Computed values

| formula | symmetry | system | theory | remark | result | observed |
|---|---|---|---|---|---|---|
| HgPb<sub>3</sub> | P4/mmm | - | DFT (r2SCAN) | - | net magnetic moment μ 0.00 μB per atom | - |
| F<sub>4</sub>Sn | I4/mmm | - | DFT (r2SCAN) | - | formation enthalpy -2.62 eV/atom | formation enthalpy -1188 kJ/mol (298.15 K) |
| Ca2MgAg3 | P63/mmc | - | DFT (r2SCAN) | - | bulk modulus 50 GPa | - |
| Cu<sub>4</sub>SeTe<sub>3</sub> | Pmm2 | - | DFT (r2SCAN) | - | bulk modulus 19 GPa | - |
| Lu2ZrO5 | Cmcm | start: r²SCAN | G0W0@r2SCAN | - | lowest direct QP gap from one-shot GW starting from r2SCAN 6.47 eV; difference between the direct and fundamental band gaps (G0W0 from r2SCAN) 0.24 eV | - |
| CuCdInSe3 | I-42d | - | r2SCAN+rVV10 | - | shear modulus μ 19 GPa; Young's modulus E 53 GPa | CuCdInSe3 (alloy, F-43m): shear modulus 19.4 GPa (295 K, from pulse-echo speeds of sound), Young's modulus 52.84 GPa (295 K, from pulse-echo speeds of sound) |
| Ir<sub>2</sub>La<sub>3</sub> (10-10) | R-3 | - | DFT (r2SCAN) | - | electron work function 2.79 eV | - |
| Al<sub>16</sub>CoHf<sub>15</sub>Ti<sub>16</sub> | P-3m1 | - | DFT (r2SCAN) | - | formation enthalpy -0.33 eV/atom | - |
| AgNi<sub>2</sub>Zr<sub>2</sub> | P4/mbm | - | DFT (r2SCAN) | - | bulk modulus 143 GPa | - |
| O<sub>6</sub>SbScZn<sub>2</sub> | R3 | - | hybrid DFT (HSE06) | - | theoretical lowest direct bandgap 4.53 eV | - |
| Ag16PdTa15O48 | R-3 | - | DFT (r2SCAN) | - | ρ<sub>calc</sub> 9.17 g cm⁻³; energy above the lowest-energy combination of other phases 22 meV/atom; cohesive energy of the solid 5.92 eV/atom; DOS at the Fermi level 0.31 per eV per atom | - |
| Cl<sub>6</sub>MoNa<sub>3</sub> (0001) | P-31c | - | r2SCAN+rVV10 | - | surface energy σ 0.26 J m-2 | - |
| GaTe | R-3m | - | vdW-DF3-opt2 | - | net magnetic moment μ 0.00 μB per atom | - |
| CrO<sub>2</sub> | Pnma | - | DFT (r2SCAN) | - | largest local moment 1.80 μ_B; J<sub>s</sub> 0.75 T; modulus of the electron spin polarization P(E<sub>F</sub>) 100 %; energy of the lowest non-ferromagnetic order relative to the ferromagnetic state 54 meV per magnetic atom | CrO2 (P42/mnm): saturation magnetisation 0.647 T (298 K) |
| Co<sub>4</sub>Fe<sub>3</sub>Si | I4/mmm | - | DFT (r2SCAN) | - | surface energy γ of the lowest-energy face in its most stable termination 2.26 J m-2; work function ϕ of the energetically favoured termination of the easiest-to-form crystal face 4.69 eV | - |
| CuGe2As3 | Cc | - | DFT (r2SCAN) | - | average volume per atom 22.0 Å³ per atom | - |
| Ba<sub>2</sub>LiO<sub>4</sub>Sc (001) | P4/mmm | - | r2SCAN+U | - | surface energy σ 0.99 J m-2 | - |
| F<sub>48</sub>Ga<sub>7</sub>Rh<sub>8</sub>Ti | R-3 | - | r2SCAN0 | the magnetic order is undecided | net magnetic moment μ 0.02 μB per atom | - |
| B2 InLa (110) | - | - | DFT (r2SCAN) | - | electron work function 2.97 eV | - |
| CdZn3Te4 | I-42m | (110) surface | HSE06, as a correction to r2SCAN+rVV10 | - | HSE06 ionization potential 5.63 eV; electron affinity χ of the lowest-energy surface calculated with HSE06 3.45 eV | - |
| Sb3AsTe6 | P21/m | interstitial Br | the study of a defect (r2SCAN+rVV10, against HSE06's band edges) | - | mid-gap defect formation energy in the most favourable chemical-potential limit 1.12 eV | - |
| β′-Mg<sub>9</sub>Si<sub>5</sub> | - | - | r2SCAN+rVV10 | - | net magnetic moment μ 0.00 μB per atom | - |
| Al2(CN2)3 | R-3c | - | the study of doping limits (r2SCAN+rVV10, against HSE06's band edges) | - | n-type doping limit below the conduction band minimum 0.47 eV; E<sub>pin</sub>(p-type) − E<sub>VBM</sub> 1.01 eV | - |
| InS<sub>6</sub>Sm<sub>3</sub> | Pnnm | - | hybrid DFT (HSE06) | 4f levels left out | theoretical lowest direct bandgap 1.75 eV; theoretical band gap including spin-orbit coupling 1.72 eV | - |
| Co<sub>3</sub>Sn<sub>7</sub> | Im-3m | - | DFT (r2SCAN) | - | average volume per atom 19.3 Å³ per atom | - |
| I<sub>8</sub>Na<sub>2</sub>Sn<sub>3</sub> | C2/m | - | hybrid DFT (HSE06) | - | theoretical lowest direct bandgap 2.81 eV | - |
| Ru63Sn | Fmm2 | - | DFT (r2SCAN) | - | average volume per atom 13.6 Å³ per atom | - |
| Ag | Fm-3m | - | r2SCAN+rVV10 | - | theoretical energy band gap 0.00 eV | band gap 0 eV (a metal, no gap) |
| Th2S3-type Ti2O3 | Pnma | start: r²SCAN | GW (G0W0@r2SCAN) | - | theoretical energy band gap 0.55 eV | Ti2O3 (corundum, R-3c): band gap 0.2 eV (optical conductivity) |
| La<sub>2</sub>Ni<sub>3</sub> | P2<sub>1</sub>/c | without spin polarization | DFT (r2SCAN) | - | formation enthalpy -0.27 eV/atom | - |
| BiCaLi (210) | Pnma | - | DFT (r2SCAN) | - | ionization potential (IP) 4.21 eV | - |
| Ir<sub>4</sub>LaLu | F-43m | - | DFT (r2SCAN) | - | bulk modulus 203 GPa | - |